DFT results

* AlNbPt5 [P4/mmm, no. 123]: r2SCAN meta-GGA enthalpy of formation -0.79 eV atom⁻¹
* EuZn13 [Fm-3c]: r2SCAN meta-GGA enthalpy of formation -0.22 eV atom⁻¹
* Cs3La2Se6Tb [C2/m, no. 12]: r2SCAN+rVV10 enthalpy of formation -2.07 eV atom⁻¹
* Mg2Rh [P-62m, no. 189]: r2SCAN meta-GGA enthalpy of formation -0.38 eV atom⁻¹
* Na5P3O10 (STPP) [C2/c, no. 15]: r2SCAN meta-GGA enthalpy of formation -2.42 eV atom⁻¹ [expt.: formation enthalpy = -1059.1 kcal/mol (II, 298 K)]
* Ca2Ag2In [C2/c]: r2SCAN meta-GGA enthalpy of formation -0.42 eV atom⁻¹
* Cl3La3O6Te [P63/m, no. 176]: r2SCAN meta-GGA enthalpy of formation -2.80 eV atom⁻¹
* KTl2ScCl6 [R-3]: r2SCAN+rVV10 enthalpy of formation -1.97 eV atom⁻¹
* As4CaRu6 [P-6m2, no. 187]: r2SCAN meta-GGA enthalpy of formation -0.40 eV atom⁻¹
* Pt5SbTi [P4/mmm, no. 123]: r2SCAN meta-GGA enthalpy of formation -0.66 eV atom⁻¹
* monoclinic libethenite (copper hydroxide phosphate): r2SCAN meta-GGA enthalpy of formation -1.47 eV atom⁻¹ [expt.: Cu2(PO4)(OH) (Pnnm): formation enthalpy = -1384 kJ/mol (powder, 298.15 K, acid-solution calorimetry in 5 N HCl)]
* Ag4Al3Ca2Mg [P-4m2, no. 115]: r2SCAN meta-GGA enthalpy of formation -0.23 eV atom⁻¹
* Ni2IrSn4 [R-3m]: r2SCAN meta-GGA enthalpy of formation -0.19 eV atom⁻¹
* CaPd6Al4 [P-6m2]: r2SCAN meta-GGA enthalpy of formation -0.86 eV atom⁻¹
* Co2CsO6Pa [Cmcm, no. 63]: r2SCAN+U enthalpy of formation -2.19 eV atom⁻¹
* AmMg3P3 [P63/mmc, no. 194]: r2SCAN meta-GGA enthalpy of formation -0.95 eV atom⁻¹
* LiCe4Ge4 [Pnma]: r2SCAN meta-GGA enthalpy of formation -0.84 eV atom⁻¹
* F2Sr2Te [I4/mmm, no. 139]: r2SCAN meta-GGA enthalpy of formation -3.35 eV atom⁻¹
* Cu3Au-type Ir3V: r2SCAN meta-GGA enthalpy of formation -0.54 eV atom⁻¹
* K4La3PuO8 [R-3m]: r2SCAN meta-GGA enthalpy of formation -2.83 eV atom⁻¹
* Ag4In4La3 [Immm, no. 71]: r2SCAN meta-GGA enthalpy of formation -0.42 eV atom⁻¹
* O5RbTiU [C2/c, no. 15]: r2SCAN+U enthalpy of formation -3.17 eV atom⁻¹
* AcCuKO3 [C2/m, no. 12]: r2SCAN+U enthalpy of formation -2.21 eV atom⁻¹
* K2O6UW [I4/mmm, no. 139]: r2SCAN+U enthalpy of formation -2.69 eV atom⁻¹